GaBP2 [P-4m2]; optB88-vdW; incompressibility 104 GPa
NiCrSb2 [P63/mmc]; DFT (PBEsol) (remark: not the ground state); volume per atom 18.0 Å³/atom
monoclinic Na2MnF6 [C2/m], cell parameters taken from Ag2MnF6; vdW-DF-C09; magnetic moment 0.33 Bohr magnetons per atom
rhombohedral ScInB2O6 [R-3]; DFT (PBEsol); harmonic mean of the directional hole effective masses 1.508 m₀
Ca4Mg2As2BiSb [Cm], -0.5% uniaxial strain along [001]; PBE0; computed band gap 2.26 eV
monoclinic V2W5 [C2/m]; mBEEF; density of states within about 0.2 eV of the Fermi energy 0.436 states/eV per atom
hexagonal Fe6GaGe [P-6m2], -3% biaxial strain parallel to (0001); DFT (r2SCAN); a 5.015 Å; lattice parameter c 4.289 Å; ρ 8.487 g cm⁻³; mean distance to the closest neighbouring atom 2.448 Å; shortest Ge–X distance (X in the first shell) 2.508 Å; d_max from Ge to its first coordination shell 2.613 Å
monoclinic HfW3C2N2 [C2/m]; hybrid DFT (HSE06); computed band gap 0.00 eV
trigonal Co2Pt [P-3m1]; MACE-MPA-0 (machine-learned potential); volume per atom 13.0 Å³/atom
triclinic C8H6F3NO [P-1]; HSE06+D3(BJ); volume per atom 10.2 Å³/atom [lab value: volume = 10.30 Å³/atom (150 K, diffraction)]
tetragonal Pt5AuP [P4/mmm]; hybrid DFT (HSE06) (remark: doubtful: it includes the strain energy of another functional's geometry); formation energy from the elements -0.28 eV atom⁻¹
orthorhombic TiVNi8 [Pmmm]; SevenNet-l3i5 (machine-learned potential); lowest zone-center optical phonon frequency (negative if imaginary) 46.98 cm^-1
orthorhombic TaNbFe [Fmmm]; HSEsol; density of states within about 0.2 eV of the Fermi energy 0.557 states/eV per atom
trigonal Sn5Ge10Pb [P3m1]; AM05; density of states within about 0.4 eV of the Fermi energy 0.132 states/eV per atom
monoclinic Ge7Se6Te [C2/m]; DFT (r2SCAN); volume per atom 22.8 Å³/atom
cubic Tl6AlGaPtO8 [F-43m]; DFT (r2SCAN); effective mass of electrons 0.15 m₀
Co4Pd5PtNi2 [P1], P1 order with 40% unlike pairs; hybrid DFT (HSE06) (remark: doubtful: it includes the strain energy of another functional's geometry); formation energy from the elements -0.26 eV atom⁻¹
Cr3Si-type Mo3Pt, +2% biaxial strain parallel to (001); hybrid DFT (HSE06); density of states within about 0.2 eV of the Fermi energy 0.611 states/eV per atom
orthorhombic IrPtNi2Si5 [Imm2]; DFT (r2SCAN); density of states within about 0.2 eV of the Fermi energy 0.336 states/eV per atom
cubic RhBiTe [P213], pressurized to 3 GPa; DFT (r2SCAN) (remark: doubtful: the gap is so narrow that the bands may be inverted); effective mass of electrons 0.96 m₀
trigonal NaLiZnTe2 [P3m1], +1.5% biaxial strain parallel to (0001); hybrid DFT (HSE06); volume per atom 27.0 Å³/atom
Sc3GeN [Pm-3m]; WC (remark: doubtful: it includes the strain energy of another functional's geometry); formation energy from the elements -1.28 eV atom⁻¹
cubic YReCo4 [F-43m]; PBEsol+DMFT; largest long-lived d-shell local moment in the paramagnetic state 0.516 Bohr magnetons; largest instantaneous d-shell moment m_inst 1.569 Bohr magnetons; quasiparticle mass enhancement 1/Z 1.629
PNO2F6 [C2/m], at 2 GPa; DFT-LDA; harmonic mean of the directional hole effective masses 5.091 m₀